First-principles data

GaAlP2S8 [P222] by HSE06 -> calculated band gap 3.73 eV
NaZnGaN2 [P3m1] by r²SCAN -> calculated band gap 0.37 eV
CuScSnS<sub>3</sub> [Cmc2<sub>1</sub>] by HSE06 -> calculated band gap 1.96 eV
Na<sub>2</sub>ZnSiSe<sub>4</sub> [I-42m] by HSE06 -> calculated band gap 3.02 eV
ordered RbTa<sub>0.5</sub>Nb<sub>0.5</sub>O<sub>3</sub> [R3m] by r²SCAN -> calculated band gap 2.95 eV
Sb<sub>2</sub>OS<sub>2</sub> [P2<sub>1</sub>/m] by HSE06 -> calculated band gap 0.52 eV
Cs<sub>2</sub>Te<sub>2</sub> [Pbam] by r²SCAN+rVV10 -> calculated band gap 1.31 eV
NaZnScSe3 [Pnma] by r²SCAN+rVV10 -> calculated band gap 1.88 eV
GaCr<sub>3</sub>S<sub>6</sub> [R3] by HSE06 -> calculated band gap 1.67 eV
SrSmO(BO<sub>3</sub>) [R32] by r²SCAN (remark: 4f levels left out) -> calculated band gap 4.14 eV
Li<sub>2</sub>TiS<sub>3</sub> [C2/m] by r²SCAN+rVV10 -> calculated band gap 0.98 eV
YBi<sub>2</sub>O<sub>4</sub>Cl [P4/mmm] by HSE06 -> calculated band gap 2.40 eV [lab value: band gap 2.5 eV (powder, diffuse reflectance)]